Calculated properties

| compound | space group | system | functional | remark | result | measured |
|---|---|---|---|---|---|---|
| Sn₂Ge₄Se₃Te₃(010) | Cm, No. 8 | 6.3 Å thick film | PBE | doubtful: it includes the strain energy of another functional's geometry | E_surf 0.29 J m⁻² | - |
| HfFeSe(110) | F4̄3m, No. 216 | 4.1 Å thick film | PBE | doubtful | E_surf 1.36 J m⁻² | - |
| SnGe₃ | C2/m, No. 12 | - | PBEsol | - | mean atomic volume 25.7 A^3/atom | - |
| Hg₂SSe | P3m1, No. 156 | - | SevenNet-l3i5 (machine-learned potential) | - | lowest optical phonon frequency at Γ (imaginary shown as negative) 22.11 cm-1 | - |
| WMoSTe₃ | P3m1, No. 156 | P(S) defect, 1 out of 4 | LDA | doubtful: it includes the strain energy of another functional's geometry | substitutional energy 1.35 eV | - |
| IrCu₂Al₃ | Cmmm, No. 65 | - | PET-OMat-S (machine-learned potential) | - | mean atomic volume 13.4 A^3/atom | - |
| moganite (SiO2) | C2/c | (001) surface, 13.7 Å film | LDA | doubtful: it includes the strain energy of another functional's geometry | E_surf 2.33 J m⁻² | SiO2 (phase not stated): mean surface energy 0.287 J/m² (surface free energy in vacuo) |
| Co2AlFe | P4/mmm | - | EAM (force field) | - | mean atomic volume 12.1 A^3/atom | - |
| indium monosulfide | C2/m, No. 12 | - | PBE+D3(BJ) | - | mean atomic volume 22.9 A^3/atom | InS (Pnnm): volume 23.29 Å³/atom (diffraction) |
| Cd₂HgF₆ | P3̄m1, No. 164 | Cu(Cd) defect, 1 out of 8 | r2SCAN | - | length of lattice vector a 3.894 angstrom; unit cell dimension c 9.234 angstrom; ⟨d⟩ from the doped site to its 8 NNs 2.287 angstrom; change in cell volume per atom -0.508 % | - |
| β-silicon nitride(0001) | - | 5.8 Å thick film | PBE | doubtful: it includes the strain energy of another functional's geometry | E_surf 2.72 J m⁻² | Si3N4 (phase not stated): mean surface energy 1.8 J/m² (clean powder) |
| WMoN₂(112̄0) | P6₃/mmc, No. 194 | 7.0 Å thick film | PBE | - | workfunction 4.04 eV | - |
| W₄Mo(100) | C2/m, No. 12 | 6.4 Å thick film | PBEsol | - | density of states N(E) averaged over approximately EF ± 0.2 eV 1.008 states/eV per atom | - |
| MgC2 | I4/mmm | (001) surface, 14.1 Å film | HSE06@PBE | - | calculated min. direct gap 3.735 eV | - |
| tantalum diphosphide(100) | C2/m, No. 12 | 3.9 Å thick film | PBEsol | - | E_surf 2.50 J m⁻² | - |
| In₂GaSn₃ | I4̄m2, No. 119 | - | PET-OMAD-S (machine-learned potential) | doubtful: the cell and its end members may not have kept one structure | energy of mixing ΔE_mix (reference states: GaSn and InSn, both in space group I4̄m2) 11.04 meV/atom | - |